First-principles data

Q: What does OFR2 give for orthorhombic Pb$_3$Bi$_2$S$_6$ (Cmcm, no. 63)?
A: The enthalpy of formation is -0.5 eV/atom.

Task: estimate the HSEsol result for B2 thallium bromide.
Answer: zone-centre transverse optical phonon frequency 35.7 1/cm
Experiment gives it a zone-centre TO phonon of 43 cm⁻¹ (infrared reflectivity oscillator fit).

Q: What does RPBE give for zinc-blende GaSb (F-43m)?
A: The longitudinal sound speed is 3.89 km/s, the v$_T$ is 2.34 km/s and the θ$_D$ is 244 K.
In experiments on GaSb (F-43m), the longitudinal speed of sound is 4.26 km/s (298 K), the transverse speed of sound is 2.52 km/s and the Debye temperature is 267 K (sphalerite, 298 K).

Task: estimate the revPBE+D3 result for cubic Sr(NO$_3$)$_2$ (strontium nitrate) (Pa-3, no. 205).
Answer: total (electronic + ionic) dielectric constant 7
Measurements on it find a static permittivity of 5.33 (cubic, at 167 kHz).

Task: estimate the RPA result for NiB (Cmcm) (on the r2SCAN structure).
Answer: atomization energy per atom 5.08 eV/atom

Q: What does r2SCAN+rVV10 give for Ba8Sn4S15 (Pca21)?
A: The enthalpy of formation is -1.7 eV/atom.

Task: estimate the revPBE+D3 result for α-boron suboxide.
Answer: elastic stiffness constant C$_{33}$ 476 GPa, elastic stiffness constant C$_{44}$ 183 GPa and elastic stiffness constant C$_{66}$ 233 GPa

Task: estimate the r2SCAN-L result for ThSi2-type barium digermanide.
Answer: cell length a 4.788 Å and lattice parameter c 14.730 Å
When it is measured, a = 4.755, c = 14.731 Å (diffraction).

Task: estimate the RPBE result for manganese titanate-I.
Answer: spin moment of manganese 4.00 μB
As measured, it has an ordered moment of 4.529 μB (for Mn, 5 K, neutron powder diffraction).

Task: estimate the vdW-DF-cx result for tetragonal Ba$_3$InS$_4$Cl (I4/mcm, no. 140).
Answer: calculated smallest direct gap 2.90 eV

Q: What does GGA-PBE give for C15 ZrCr2 (Fd-3m)?
A: The B$_0$ is 180 GPa.
Experiment gives ZrCr2 (Fd-3m) a bulk modulus of 162 GPa (C15).

Q: What does HSEsol give for antifluorite rubidium sulfide?
A: The enthalpy of formation is -1.1 eV/atom.
As measured, it has a formation enthalpy of -83.2 kcal/mol (298 K).

Q: What does PBE0 give for orthorhombic Ca$_2$CuO$_3$ (dicalcium cuprate) (Immm, no. 71)?
A: The cell length a is 3.255 Å, the lattice constant b is 3.770 Å and the lattice parameter c is 12.207 Å.
Experimentally, it has a = 3.259, b = 3.779, c = 12.239 Å (diffraction, on the paper's own axes).

Q: What does LAK give for monoclinic FePS$_3$ (iron phosphorus trisulfide) (C2/m, no. 12)?
A: The enthalpy of formation is -0.4 eV/atom.

Q: What does HISS give for cubic PtAs$_2$ (platinum diarsenide) (Pa-3, no. 205) (geometry optimized with r2SCAN)?
A: The calculated smallest direct gap is 1.68 eV.

Task: estimate the revPBE+D3 result for spinel zinc cobaltite (remark: the highest polar mode's).
Answer: zone-centre transverse optical phonon frequency 630 1/cm

Q: What does HSE06+D3 give for tetragonal Nd$_{10}$OSe$_{14}$ (I4$_1$/acd, no. 142)?
A: The cell volume per atom is 24 Å3/atom.
As measured, Nd10OSe14 (I41/acd) has a volume of 25.10 Å³/atom (293 K, diffraction).

Q: What does vdW-DF3-opt2 give for monoclinic Li$_2$In$_2$SiS$_6$ (Cc, no. 9)?
A: The enthalpy of formation is -0.9 eV/atom.

Q: What does r²SCAN give for monoclinic Sr$_2$CaWO$_6$?
A: The cell length a is 5.759 Å, the lattice constant b is 5.876 Å, the lattice parameter c is 10.026 Å and the beta is 125.22 deg.
Experiment gives it a = 5.77, b = 5.854 Å (powder X-ray diffraction, on the paper's own axes).

Task: estimate the vdW-DF3-opt2 result for monoclinic Ba$_3$Ta$_2$Se$_9$ (P2$_1$/c, no. 14).
Answer: calculated band-gap energy 1.1 eV
In experiments on Ba3Ta2Se9 (P21/c), the band gap is 1.6 eV (monoclinic Ba3TM2Se9 type, powder, 298 K, UV-vis diffuse reflectance).

Task: estimate the BEEF-vdW result for hexagonal YAlO3 (P63/mmc).
Answer: calculated smallest direct gap 4.05 eV

Task: estimate the vdW-DF3-opt2 result for tetragonal barium titanate (P4mm, no. 99).
Answer: cell volume per atom 13 Å3/atom
In experiments on it, the volume is 12.86 Å³/atom (diffraction).

Q: What does optB88-vdW give for rhombohedral CsIO$_3$ (cesium iodate) (R3m, no. 160)?
A: The calculated smallest direct gap is 2.86 eV.
Experiment gives it a band gap of 4.2 eV (powder).

Task: estimate the B3LYP result for orthorhombic GdPt (Pnma, no. 62).
Answer: enthalpy of formation -1.5 eV/atom
Measurements on it find a formation enthalpy of -1.133 eV/atom (powder, direct synthesis calorimetry).

Q: What does optB86b-vdW give for orthorhombic MoBr$_3$ (molybdenum tribromide) (Pmmn, no. 59) (remark: in its own antiferromagnetic order)?
A: The magnetization M is 0.0 μB/atom.

Task: estimate the r2SCAN+D3, Reuss's bound, as under hydrostatic pressure result for CuSe3Br (Pmna).
Answer: B$_0$ 18 GPa

Q: What does LAK give for aluminate sodalite Ca$_4$Al$_6$WO$_{16}$ (I-43m, no. 217)?
A: The cell volume per atom is 15 Å3/atom.
When it is measured, the volume is 14.85 Å³/atom (diffraction).

Task: estimate the AM05 result for cubic magnesium silicide.
Answer: zone-centre transverse optical phonon frequency 281 1/cm
When it is measured, the zone-centre TO phonon is 271 cm⁻¹ (300 K, dispersive Fourier reflection spectroscopy).

Q: What does r2SCANh give for cubic FeAl$_2$O$_4$ (iron aluminate) (Fd-3m, no. 227)?
A: The cell length a is 8.120 Å.
As measured, it has a = 8.12 Å (H1_1 (spinel type), diffraction).

Q: What does GGA-PBE give for hcp Y (P63/mmc)?
A: The longitudinal sound speed is 4.13 km/s, the v$_T$ is 2.43 km/s and the θ$_D$ is 250 K.
As measured, it has a longitudinal speed of sound of 4280 m/s, or 4.28 km/s (α), a transverse speed of sound of 2420 m/s (α) and a Debye temperature of 268 K (calorimetric, low-temperature specific heat).

Q: What does r²SCAN give for LaTe3 (Cmcm)?
A: The longitudinal sound speed is 2.97 km/s, the v$_T$ is 1.69 km/s and the θ$_D$ is 158 K.
In the lab, it shows a Debye temperature of 180 K (from the low-temperature heat capacity, on a single crystal).

Task: estimate the HSE result for α-cesium chloride.
Answer: enthalpy of formation -2.0 eV/atom
In the lab, it shows a formation enthalpy of -443.1 kJ/mol (298.15 K, evaluated thermochemical data).